According to r2SCAN, orthorhombic LaAsTe (Pnma, orthorhombic) has a volume of 28.9 Å^3/atom. Experimentally, it has a volume of 28.05 Å³/atom (153 K, diffraction).

According to PBE, hexagonal TaNi3B4 (P6_3/m, hexagonal) has a volume of 9.1 Å^3/atom.

At the r2SCAN level, Li7In3O8 (P-3m1) shows a volume of 10.0 Å^3/atom.

At the PBE level, cubic Hf3GeO8 (P-43m, cubic) shows a volume of 10.9 Å^3/atom.

According to r2SCAN, tetragonal calcium molybdate (CaMoO4) (I4_1/amd, tetragonal) has a volume of 14.9 Å^3/atom. As measured, CaMoO4 (I41/a) has a volume of 12.99 Å³/atom (298 K, diffraction).

At the PBE level, La3Y3ScPd3 (P63mc) shows a volume of 28.1 Å^3/atom.

At the PBE level, orthorhombic ordered W0.5Mo0.5O3 (Pmn2_1, orthorhombic) shows a volume of 14.3 Å^3/atom.

According to HSE06, Cs2BaF4 (Pbca) has a volume of 27.3 Å^3/atom.

At the r2SCAN+U level, tetragonal CoAlBO4 (I-4, tetragonal) shows a volume of 10.2 Å^3/atom.

At the r2SCAN+rVV10 level, orthorhombic Mg3PN (Imma, orthorhombic) shows a volume of 14.3 Å^3/atom.

According to r2SCAN, orthorhombic NdMg5PdPt2 (Amm2, orthorhombic) has a volume of 19.8 Å^3/atom.

According to r2SCAN+rVV10, Pb2PdBr6 (P21/c) has a volume of 30.1 Å^3/atom.

At the r2SCAN level, RbOH (P4/nmm) shows a volume of 15.8 Å^3/atom.

At the r2SCAN level, rhombohedral Cs3Au3Sb2 (R-3m, rhombohedral) shows a volume of 37.7 Å^3/atom.

At the PBE level, tetragonal ordered Cs0.5Li0.5Cl (P4/nmm, tetragonal) shows a volume of 29.5 Å^3/atom.

At the r2SCAN+U+rVV10 level, orthorhombic potassium ferrite (KFeO2) (Pna2_1, orthorhombic) shows a volume of 15.7 Å^3/atom. When KFeO2 (Pbca) is measured, the volume is 15.55 Å³/atom (diffraction).

According to r2SCAN+rVV10, W2Be10C7 (P-3m1) has a volume of 7.5 Å^3/atom.

At the r2SCAN level, orthorhombic SrLuScO4 (Cmc2_1, orthorhombic) shows a volume of 13.3 Å^3/atom.

According to r2SCAN, orthorhombic GdAu (Cmcm, orthorhombic) has a volume of 24.1 Å^3/atom. Experimentally, GdAu (Pm-3m) has a volume of 23.19 Å³/atom (diffraction).

According to r2SCAN, La3ReN5 (I4/mcm) has a volume of 15.6 Å^3/atom.

According to r2SCAN, tetragonal PaU2Sb2N3 (P4/nmm, tetragonal) has a volume of 19.9 Å^3/atom.

According to r2SCAN+U, orthorhombic ThV2O6 (Cmmm, orthorhombic) has a volume of 12.1 Å^3/atom.

At the r2SCAN level, trigonal Y3Au7In2 (P-3m1, trigonal) shows a volume of 20.7 Å^3/atom.

At the r2SCAN level, YPtAl (P-62m) shows a volume of 19.7 Å^3/atom.

At the r2SCAN level, hexagonal BaMgSi (P6_3/mmc, hexagonal) shows a volume of 30.6 Å^3/atom. In the lab, BaMgSi (P4/nmm) shows a volume of 27.88 Å³/atom (diffraction).

At the r2SCAN level, orthorhombic BiMg2O2(AsO4) (Cmcm, orthorhombic) shows a volume of 13.1 Å^3/atom.

According to PBE, Li2MgGe (Fm-3m) has a volume of 16.0 Å^3/atom.

At the r2SCAN level, Mn2P (F-43m) shows a volume of 14.2 Å^3/atom. Measurements on Mn2P (P-62m) find a volume of 12.26 Å³/atom (diffraction).

According to r2SCAN, hexagonal NaSiBO4 (P6_3, hexagonal) has a volume of 10.3 Å^3/atom. As measured, NaSiBO4 (P63) has a volume of 10.25 Å³/atom (diffraction).

According to PBE, orthorhombic GdRhBi (Pnma, orthorhombic) has a volume of 23.2 Å^3/atom.

At the PBE level, cubic MgTiPd2 (Fm-3m, cubic) shows a volume of 16.0 Å^3/atom.

According to r2SCAN+U, tetragonal Cs2NiPdF6 (I4/mmm, tetragonal) has a volume of 17.1 Å^3/atom.